DFT results

[mTASK] MoO2Cl2 in Pmc21, sheet, 1 layer: EA = 5.7 eV
[DFT (r2SCAN)] Hf5S8 in R-3m: lattice parameter a = 7.166 angstrom, unit-cell edge length c = 17.74 angstrom
[MEAM (force field)] MnFe2Ni3 in Amm2 (remark: without LO-TO splitting): highest Γ-point phonon frequency = 275 1/cm
[hybrid DFT (HSE06)] scheelite-type MoCaO4, lutetium-for-calcium substitution, dopant: Lu, 25% (remark: doubtful: the cell isn't fully relaxed): calculated maximum bandgap in the neighbourhood of the Fermi energy = 3.215 eV, calculated HOMO-LUMO gap = 1.078 eV, net magnetic moment of the simulation cell (spin only) = 1 μ_B, highest spin moment of any atom = 0.516 μ_B; vs observed: undoped MoCaO4 (tetragonal scheelite, I41/a): band gap 4.5 eV (single crystal, optical absorption)
[PBEsol+U] LaCrF6 in Fm-3m, (001) surface, 12.6 Å film: ionization potential (IP) = 6.9 eV
[hybrid DFT (HSE06)] C54 TiSi2, ruthenium-for-silicon substitution, 1/24 substitution: density of states within about 0.4 eV of the Fermi energy = 0.303 states/eV per atom
[MS0] Zn4CsP2As in P4/mmm, neutral vacancy on the arsenic sublattice, pure-element reservoirs, 32-atom supercell (remark: doubtful: it includes the strain energy of another functional's geometry): E_f = 1.6 eV
[DFT-PBEsol] AuInBaGe2 in I4mm: density of states within about 0.4 eV of the Fermi energy = 0.357 states/eV per atom